Computed values

* rhombohedral ordered Sn₀.₂₅Si₀.₇₅O₂ (R3m, rhombohedral): DFT (PBEsol) (remark: without LO-TO splitting) ω_max(Γ) 1210 cm^-1
* rhombohedral InAlO₃ (R3̄c, rhombohedral): DFT (PBEsol) (remark: without LO-TO splitting) ω_max(Γ) 703 cm^-1
* TlInS₂-II (R3̄m, rhombohedral), +4.5% [0001]/[112̄0] shear strain: DFT (PBEsol) (remark: without LO-TO splitting) ω_max(Γ) 271 cm^-1
* rhombohedral RhCo₃Si₄ (R3, rhombohedral): GFN1-xTB (tight binding) (remark: without LO-TO splitting) ω_max(Γ) 391 cm^-1
* hexagonal SiC (P6₃/mmc, hexagonal): non-SCC DFTB (tight binding) (remark: without LO-TO splitting) ω_max(Γ) 1074 cm^-1; vs measured: SiC (3-layer polytype, F-43m): highest zone-centre phonon 795 cm⁻¹ (Raman)
* monoclinic WHf₂SnS₈ (C2/m, monoclinic): PET-OMAD-S (machine-learned potential) (remark: without LO-TO splitting) ω_max(Γ) 348 cm^-1
* trigonal GaAlNP (P3m1, trigonal), at 3 GPa: PET-OMat-S (machine-learned potential) (remark: without LO-TO splitting) ω_max(Γ) 693 cm^-1
* rhombohedral RuAl₅ (R3̄c, rhombohedral): PET-OMat-S (machine-learned potential) (remark: without LO-TO splitting) ω_max(Γ) 391 cm^-1
* SiO2 (P6322): DFT (PBEsol) (remark: without LO-TO splitting) ω_max(Γ) 1247 cm^-1; vs measured: SiO2 (P42/mnm): highest zone-centre phonon 966.2 cm⁻¹ (Raman)
* β-WSi₂, ε_biax = -4.5% in the (0001) plane: revPBE (remark: without LO-TO splitting) ω_max(Γ) 475 cm^-1; vs measured: WSi2 (I4/mmm): highest zone-centre phonon 450 cm⁻¹ (film, Raman scattering)
* cubic perovskite CdZrO₃: DFT (PBEsol) (remark: without LO-TO splitting) ω_max(Γ) 618 cm^-1
* trigonal ScAlP₂ (P3m1, trigonal): PET-OMat-S (machine-learned potential) (remark: without LO-TO splitting) ω_max(Γ) 377 cm^-1
* wurtzite AlN (P63mc), -0.5% biaxial strain in the (0001) plane: DFT (PBE) (remark: without LO-TO splitting) ω_max(Γ) 711 cm^-1; vs measured: AlN (F-43m): highest zone-centre phonon 646 cm⁻¹ (film, infrared spectroscopic ellipsometry)
* hexagonal TiB₂ (P6/mmm, hexagonal), at the lattice parameters of HfB₂: DFT (PBEsol) (remark: without LO-TO splitting) ω_max(Γ) 770 cm^-1
* monoclinic ordered Ge₀.₇₅Si₀.₂₅ (C2/m, monoclinic), ε_biax = -1% in the (001) plane: Tersoff (force field) (remark: without LO-TO splitting) ω_max(Γ) 505 cm^-1
* rhombohedral ordered Mg₀.₂₅Cd₀.₅Zn₀.₂₅O (R3m, rhombohedral): CHGNet 0.3.0 (machine-learned potential) (remark: without LO-TO splitting) ω_max(Γ) 524 cm^-1
* rhombohedral V₄MoN₅ (R3̄m, rhombohedral): GFN1-xTB (tight binding) (remark: doubtful: it relaxed to a cell whose proportions differ from the given one's by over 8%; without LO-TO splitting) ω_max(Γ) 439 cm^-1
* 1T-HfS2 (P-3m1): PBE+D3(BJ) (remark: without LO-TO splitting) ω_max(Γ) 333 cm^-1; vs measured: highest zone-centre phonon 336 cm⁻¹ (single crystal, Raman scattering)
* cubic AgInIr₄O₈ (F4̄3m, cubic): SevenNet-0 (machine-learned potential) (remark: without LO-TO splitting) ω_max(Γ) 523 cm^-1
* rhombohedral ordered In₀.₅Al₀.₅As₀.₅P₀.₅ (R3m, rhombohedral): DFT (PBEsol) (remark: without LO-TO splitting) ω_max(Γ) 379 cm^-1
* orthorhombic ordered Sn₀.₅Si₀.₅O₂ (Cmmm, orthorhombic), at 2 GPa: DFT (PBE) (remark: without LO-TO splitting) ω_max(Γ) 813 cm^-1
* δ-WN (P-6m2), +1% uniaxial strain along [1-100]: PET-OMat-S (machine-learned potential) (remark: without LO-TO splitting) ω_max(Γ) 389 cm^-1
* trigonal ordered WS₀.₅Se₀.₅Te (P3m1, trigonal), ε_biax = -3% in the (0001) plane: SevenNet-0+D3(BJ) (machine-learned potential) (remark: without LO-TO splitting) ω_max(Γ) 347 cm^-1
* tetragonal ordered PbSe₀.₅Te₀.₅ (P4/mmm, tetragonal): DFT (PBEsol) (remark: without LO-TO splitting) ω_max(Γ) 87 cm^-1